First-principles data

| Compound | Space group | System | Theory | Result |
|---|---|---|---|---|
| rhombohedral NaPO₂NH | R3̄ | - | DFT-r2SCAN | Wulff shape elongation 1.32; Wulff shape flatness 1; percentage of total facet area from the dominant form in the equilibrium morphology 53 %; Wulff-shape surface energy Σγ_hkl A_hkl/ΣA_hkl 0.39 J m-2; E_f of a 5 nm nanoparticle -1.599 eV per atom; sphericity of the Wulff shape 0.899 |
| orthorhombic Y₂MgS₄ | Pnma | - | PBEsol ΔSCF, scaled to measurement | est. first 4f-to-5d transition energy of Ce(III) in absorption 2.74 eV |
| Mg2SeS | P-4m2 | (113) surface | DFT-r2SCAN | surface energy per unit area 0.77 J m-2 |
| orthorhombic Ba₂Pt₅Cu₅ | Pmmm | - | DFT-r2SCAN | ΔHf -0.50 eV per atom |